With DFT (PBEsol), we obtain for BeCdGeTe4 (I-4) a compression modulus of 35 GPa.
With hybrid DFT (HSE06), we obtain for tin monosulfide (SnS) (P3m1, trigonal) a computed direct band gap of 1.835 eV. Experimentally, SnS (orthorhombic puckered-layer (Pmcn), Pnma) has a smallest direct gap of 1.28 eV (300 K, polarized reflection/transmission).